DFT results

1. rock-salt calcia (#225), biaxially strained by +1.6% in the (111) plane: r2SCAN calculated energy band gap 4.1 eV [experimental value: unstrained CaO (NaCl type, Fm-3m): band gap = 7.0 eV (approximate value)]
2. Cu2GeTe3 (Imm2), -2.25% uniaxial strain along [001], other dimensions held: HSE06 calculated energy band gap 0.0 eV
3. As5 B1 Ga2 In2 (#119), +1.5% uniaxial strain parallel to [110]: PET-OMAD-S (machine-learned potential) atomic volume 23 Å^3/atom
4. sodium tetrathiotantalate (#121): PBEsol static relative permittivity 6
5. AlN (P42/mnm), +2% biaxial strain in the (110) plane: HSE06 calculated minimum direct band gap 4.977 eV [experimental value: AlN (F-43m): smallest direct gap = 5.93 eV (film, spectroscopic ellipsometry)]
6. GaBP2 (R3m), +3% biaxial strain in the (0001) plane, other dimensions held: optPBE-vdW energy relative to the unstrained structure 20.18 meV atom⁻¹, average in-plane stress (tensile positive) 6.234 GPa
7. Hf1 N1 Y2 (#71), using the Sc2HfN cell parameters: PBEsol (remark: without LO-TO splitting) highest phonon wavenumber at q = 0 (without LO–TO splitting) 567 cm-1
8. Br5 Ca2 Cd1 I1 (#8): r²SCANh+SOC calculated energy band gap 3.7 eV
9. Pt2 W1 (#71), biaxially strained by +3% in the (001) plane: HSE12 (remark: without LO-TO splitting) highest phonon wavenumber at q = 0 (without LO–TO splitting) 196 cm-1
10. magnesium telluride (#166), biaxially strained by -0.5% in the (0001) plane: r²SCAN+D3(BJ) atomic volume 33 Å^3/atom [experimental value: unstrained MgTe (P63mc): volume = 32.42 Å³/atom (diffraction)]
11. chalcopyrite AgAlSe2 (I-42d), -1% uniaxial strain along [001]: PBEsol calculated energy band gap 1.1 eV [experimental value: unstrained AgAlSe2 (I-42d): band gap = 2.7 eV (powder, diffuse reflectance)]
12. SrCaS2 (P4/mmm), +1.5% biaxial strain in the (001) plane: r²SCAN+D3(BJ) energy relative to the unstrained structure 4.800 meV atom⁻¹, average in-plane stress (tensile positive) 2.058 GPa
13. Ga1 Ir3 Ti2 (#123): MACE-MPA-0 (machine-learned potential) atomic volume 15 Å^3/atom
14. F6 In2 Rb1 Y1 (#146), under an applied pressure of 3 GPa: HSE06 calculated minimum direct band gap 4.165 eV
15. NbAu4 (I4/m): PET-OMat-S (machine-learned potential) formation energy -0.1 eV per atom
16. B1 K1 N2 Na2 (#139): DD-r²SCANH calculated energy band gap 4.5 eV
17. La1 Ni1 Ti2 (#123): PET-OMat-S (machine-learned potential) frequency of the lowest Γ-point optical mode (negative values denote imaginary frequencies) 90.05 cm-1
18. As4 Cu1 Zr2 (#115), biaxially strained by -0.75% in the (001) plane: MACE-MPA-0 (machine-learned potential) energy relative to the unstrained structure 1.218 meV atom⁻¹, average in-plane stress (tensile positive) -1.436 GPa
19. La2ScInO (P4/mmm): r2SCAN formation energy -1.5 eV per atom
20. ordered Cd0.25Hg0.75S (#160), under an applied pressure of 0.5 GPa: PET-MAD-S 1.6 (machine-learned potential) frequency of the lowest Γ-point optical mode (negative values denote imaginary frequencies) 17.25 cm-1
21. Cd1 Mg2 Se4 Zn1 (#8), biaxially strained by -0.8% in the (001) plane: PBEsol frequency of the lowest Γ-point optical mode (negative values denote imaginary frequencies) 40.99 cm-1, orientationally averaged electronic relative permittivity εr,∞ 5.936, zero-frequency electronic refractive index (directional average) 2.436
22. Al1 Ta3 Zr2 (#65): PET-MAD-S 1.6 (machine-learned potential) Debye temperature from elastic constants 265.9 K
23. As2 Ga3 P1 (#119), biaxially strained by -1.2% in the (001) plane: PBEsol energy relative to the unstrained structure 2.628 meV atom⁻¹, average in-plane stress (tensile positive) -1.539 GPa
24. L12 TiIr3: optB88-vdW frequency of the lowest Γ-point optical mode (negative values denote imaginary frequencies) 122.2 cm-1